Computed values

Measurements on unstrained ScPd2Sn (Fm-3m) find a volume of 17.19 Å³/atom (diffraction). At the r2SCAN level, Heusler ScPd2Sn (+3% uniaxial strain along [001]) shows a volume of 17.5 Å3/atom.

According to MS-PBEl, hexagonal ordered Ti0.75Hf0.25 [P6_3/mmc] has a volume of 18.5 Å3/atom.

Experimentally, Au (Fm-3m) has a volume of 16.88 Å³/atom (293 K, diffraction). At the LDA level, body-centered cubic gold shows a volume of 16.7 Å3/atom.

According to PBEsol, tetragonal barium iridium zinc nitride (Ba2IrZnN) [P4/mmm] (-1% uniaxial strain along [110]) has a volume of 24.3 Å3/atom.

Measurements on CaMoO4 (I41/a) find a volume of 12.98 Å³/atom (diffraction). At the SG4 level, powellite (calcium molybdate) shows a volume of 12.9 Å3/atom.

According to PET-OMat-S (machine-learned potential), tetragonal intermetallic Sc3Co2Ga [P4/mmm] (-1.2% uniaxial strain along [001]) has a volume of 16.5 Å3/atom.

According to PET-OMat-S (machine-learned potential), hexagonal cesium neodymium sulfide (CsNdS2) [P6_3/mmc] (at 2 GPa) has a volume of 30.1 Å3/atom.

According to PBEsol, hexagonal LiLa2C3O9F [P-6m2] has a volume of 11.6 Å3/atom.

At the LDA level, monoclinic ordered GaAs0.2Sb0.8 [Cm] shows a volume of 26.6 Å3/atom.

At the r2SCAN level, tetragonal intermetallic Ti4WIr3 [I4/mmm] shows a volume of 15.0 Å3/atom.

At the vdW-DF-C09 level, YHBr2 [P63/mmc] shows a volume of 21.3 Å3/atom.

At the HSEsol level, cubic Ge5Sb3 [Pm-3m] shows a volume of 22.3 Å3/atom.